{"compound": "CrMgS4Sc", "space_group": "No. 74", "method": "r2SCAN meta-GGA", "stabilisation energy of spiral magnetic order with respect to the lowest-energy collinear order [meV per magnetic atom]": 0.0, "twist rate of the spin spiral [° per nm]": 0, "departure from collinearity between the closest mutually rotated neighbouring moments in the spiral [deg]": 0.00, "fractional lowering of the spin-twist energy by competing exchange [%]": 35}
{"compound": "copper iodate (Cu(IO3)2)", "space_group": "No. 11", "method": "a test of r²SCAN+rVV10's magnetic order (no splitting calculated)", "remark": "not an altermagnet", "average altermagnetic spin splitting (HSE06) [eV]": 0.000}
{"compound": "Co2Y13", "space_group": "No. 2", "method": "r2SCAN meta-GGA", "atomic volume [Å³ per atom]": 31}
{"compound": "Ba3CrS5", "space_group": "No. 193", "expt.": "Ba3CrS5 (hexagonal, dimerized face-sharing CrS6 chains, P-62c): ordered moment = 1.03 μB (for Cr, 4 K, neutron powder diffraction)", "method": "r2SCAN meta-GGA", "largest site-resolved magnetic moment [μ_B]": 2.72, "spontaneous magnetization [T]": 0.00, "absolute spin polarisation at the Fermi level [%]": 0.00, "ferromagnetic stabilization energy relative to the lowest competing magnetic order [meV per magnetic atom]": -35}
{"compound": "MgRhSb", "space_group": "No. 216", "system": "(111) surface plane", "method": "r2SCAN meta-GGA", "surface formation energy [J/m²]": 1.0}
{"compound": "KCu4Se3", "space_group": "P4/mmm", "method": "r2SCAN meta-GGA", "magnetization M [μB per atom]": 0.0}
{"compound": "BaCdS2", "space_group": "No. 62", "method": "r²SCANh", "magnetization M [μB per atom]": 0.0}
{"compound": "ZnSe2", "space_group": "P-421m", "method": "r2SCAN meta-GGA", "magnetization M [μB per atom]": 0.0}
{"compound": "Ba2Ca2Sb2O", "space_group": "I4/mmm", "method": "the RPA on formation and cohesion (on r²SCAN's orbitals)", "RPA-calculated E_form [eV per atom]": -1.86, "atomisation energy per atom within the random phase approximation (RPA) [eV per atom]": 3.95}
{"compound": "zircon-type lutetium vanadate", "method": "HSEsol", "magnetization M [μB per atom]": 0.0}
{"compound": "ScV2O6", "space_group": "Cm", "method": "HSE06 hybrid DFT", "remark": "the magnetic order is undecided", "largest site-resolved magnetic moment [μ_B]": 0.69, "spontaneous magnetization [T]": 0.10, "ferromagnetic stabilization energy relative to the lowest competing magnetic order [meV per magnetic atom]": 0.0}
{"compound": "AlBCaO4", "space_group": "No. 37", "system": "(010) surface plane", "method": "r2SCAN meta-GGA", "surface formation energy [J/m²]": 0.4}